MACE-MPA-0 (machine-learned potential) run on monoclinic TaPt5 (space group C2/m, no. 12), biaxial ε_∥ = -3%, (001) plane finished: lowest optical-branch frequency at the BZ center (negative for an imaginary mode) = 93.81 1/cm
SevenNet-l3i5 (machine-learned potential) run on NbAl5 (space group Cm) finished: mean atomic volume = 16.4 A^3/atom
HSE06 run on TiNi5 (space group Cmmm), -3% uniaxial strain along [001] finished: mean atomic volume = 11.0 A^3/atom
r2SCAN run on tetragonal Hg2SiTe4 (space group I-42m, no. 121) (remark: doubtful) finished: lattice thermal conductivity (κ_xx + κ_yy + κ_zz)/3 at 300 K = 0.951 W/(m·K), basal-plane (⊥ c) lattice thermal conductivity at T = 300 K = 0.886 W/(m·K), κ_L,c(300 K) = 1.080 W/(m·K)
LC-ωPBE run on cubic Ba2AuP (space group Fm-3m, no. 225) finished: calculated direct band gap = 5.393 eV
PET-OMat-S (machine-learned potential) run on rhombohedral Ca2CdWO6 (space group R3, no. 146) finished: lowest optical-branch frequency at the BZ center (negative for an imaginary mode) = 106.7 1/cm
PBEsol run on tetragonal Ti4MoAl (space group P4/mmm, no. 123) finished: formation enthalpy = -0.16 eV/atom
SevenNet-l3i5 (machine-learned potential) run on cubic TiIr4Pt (space group F-43m, no. 216) finished: mean atomic volume = 16.2 A^3/atom
r2SCAN run on cotunnite hafnium dioxide, -3% strain along the [010] axis, no transverse cell relaxation finished: calculated direct band gap = 3.689 eV; vs expt.: unstrained HfO2 (monoclinic, P21/c): smallest direct gap 5.61 eV (powder, 300 K, diffuse reflectance)
HSE06 run on monoclinic ordered CuAlSe0.5S1.5 (space group C2, no. 5) finished: formation enthalpy = -0.94 eV/atom
HSE06+BSE run on monoclinic K2NaInI4 (space group P2/m, no. 10) finished: refractive index n at 589 nm with electron-hole interaction = 2.322
PBEsol run on orthorhombic Er2Ni2Al (space group Immm, no. 71) finished: net magnetic moment μ = 1.01 μ_B/atom
PET-OMAD-S (machine-learned potential) run on tetragonal ordered Si0.125Ge0.875 (space group P-4m2, no. 115), -2% uniaxial strain parallel to [110] (remark: without LO-TO splitting) finished: highest-frequency Γ mode without LO–TO splitting = 385 1/cm
PET-OMAD-S (machine-learned potential) run on Sc4HfTiIr6 (space group C2/m) finished: bulk modulus = 178 GPa
LDA run on rhombohedral ordered Sn0.1Ge0.3Si0.6 (space group R3m, no. 160), (0001) biaxial strain, ε_∥ = +2.4%, ε_⊥ = 0 finished: E(ε) − E(0) = 14.38 meV atom⁻¹, average in-plane stress (tensile positive) = 4.172 GPa
SG4 run on tetragonal Sr4SnTe5 (space group I4/mmm, no. 139), +1.5% uniaxial strain parallel to [001] finished: E(ε) − E(0) = 2.034 meV atom⁻¹, uniaxial tensile stress (negative in compression) = 1.235 GPa
r2SCAN run on rhombohedral ordered Mg0.25Cd0.75S0.25Se0.75 (space group R3m, no. 160), biaxial ε_∥ = -1%, (0001) plane finished: lowest optical-branch frequency at the BZ center (negative for an imaginary mode) = 28.33 1/cm
PET-OMAD-S (machine-learned potential) run on monoclinic indium sesquioxide (In2O3) (space group C2/m, no. 12), -1.5% uniaxial strain parallel to [100] (remark: without LO-TO splitting) finished: highest-frequency Γ mode without LO–TO splitting = 646 1/cm; vs expt.: unstrained In2O3 (cubic bixbyite, Ia-3): highest zone-centre phonon 636.2 cm⁻¹ (single crystal, 10 K, Raman spectroscopy)
HSE06 run on monoclinic Li2LaBiTe4 (space group P2/m, no. 10), with the lattice vectors of Li2YBiTe4 finished: calculated band gap E_g = 1.69 eV
r2SCAN run on orthorhombic TiPtNi2 (space group Cmcm, no. 63) finished: electronic DOS in a window of about ±0.2 eV centered on the Fermi energy = 0.279 states/eV per atom
r2SCAN run on triclinic ZnC4H4Se3S (space group P1, no. 1) finished: mean atomic volume = 18.3 A^3/atom
HSE06 run on cubic Ba2GaVO6 (space group Fm-3m, no. 225) finished: calculated band gap E_g = 2.85 eV
r2SCAN run on monoclinic TiSi3O8 (space group C2/m, no. 12) finished: ⟨d⟩ from the Ti site to its 6 NNs = 1.926 angstrom
BEEF-vdW run on cubic perovskite cesium magnesium trichloride (space group Pm-3m, no. 221) finished: m_e* = 0.37 mₑ
r2SCAN run on Si5C3Ge2 (space group I-4m2), -0.8% biaxial strain in the (001) plane (remark: without LO-TO splitting) finished: highest-frequency Γ mode without LO–TO splitting = 723 1/cm
HSE06 run on Ca3ZnAl3Sn2 (space group P-62m) (remark: doubtful: it includes the strain energy of another functional's geometry) finished: formation enthalpy = -0.41 eV/atom
PBEsol+DMFT run on rhombohedral Mn4HgSTe4 (space group R3m, no. 160) (remark: not the ground state) finished: calculated band gap E_g = 0.99 eV
r2SCAN run on NiGe2 (space group Pnnm), on the lattice of PtGe2 finished: electronic DOS in a window of about ±0.2 eV centered on the Fermi energy = 0.479 states/eV per atom, directionally averaged bare plasma frequency = 5.453 eV, direction-averaged ρλ = 11.19 10⁻¹⁶ Ω m²
HSE06 run on tetragonal ordered BaSr0.5Ca0.5Sb (space group P-4m2, no. 115) finished: formation enthalpy = -0.90 eV/atom
HSE06 run on orthorhombic Fe2ZnGaAl2 (space group Amm2, no. 38) finished: electronic DOS in a window of about ±0.4 eV centered on the Fermi energy = 0.260 states/eV per atom
r²SCAN+SOC run on tetragonal Nb2IrPt5 (space group I4/mmm, no. 139), -2% uniaxial strain parallel to [100] finished: mean atomic volume = 15.4 A^3/atom
LAK run on tetragonal Hf4CoSi (space group I422, no. 97), with the lattice vectors of Ta4CoSi finished: calculated band gap E_g = 0.00 eV